Computed values

orthorhombic Ta5B6 (No. 65) | r²SCAN | calculated band gap: 0.0 eV
rhombohedral KNa3Li2Sb2 (No. 166) | HSE06 | calculated band gap: 1.8 eV
monoclinic RbLi2TaSi4O12 (No. 5) | HSE06 | calculated band gap: 6.4 eV
monoclinic VB2O4 (No. 15) | HSE06 | calculated band gap: 4.9 eV
tetragonal Bi3In5O12 (No. 110), spin-restricted | r2SCANh | calculated band gap: 3.8 eV
Mn12CP23 (P1) | r²SCAN | calculated band gap: 0.0 eV
orthorhombic BaAg2SnS4 (No. 23) | DD-r2SCANH with spin-orbit coupling | calculated band gap: 1.8 eV [measured: band gap = 1.77 eV (powder, UV-Vis-NIR diffuse reflectance)]
Ca2PbO4 (Pbam) | HSE06 | calculated band gap: 2.8 eV [measured: band gap = 2.94 eV (orthorhombic, powder)]
monoclinic LaW2AsO9 (No. 15) | HSE06 | calculated band gap: 5.1 eV
monoclinic Cu2PdO4 (No. 12) | r²SCAN | calculated band gap: 0.0 eV
tetragonal LiAlO2 (No. 141) | GW (G₀W₀@r2SCAN) | calculated band gap: 9.7 eV
H3P7O9 (P1), start: r²SCAN | GW (G₀W₀@r2SCAN) | calculated band gap: 6.7 eV
monoclinic Na2ScInS4 (No. 10) | HSE06 | calculated band gap: 2.3 eV
monoclinic LuSiBO5 (No. 14) | r²SCAN | calculated band gap: 5.7 eV
Ag2CdSiTe3Se (Cm) | HSE06+D3 | calculated band gap: 1.3 eV
monoclinic CuP15 (No. 14) | r²SCAN | calculated band gap: 1.3 eV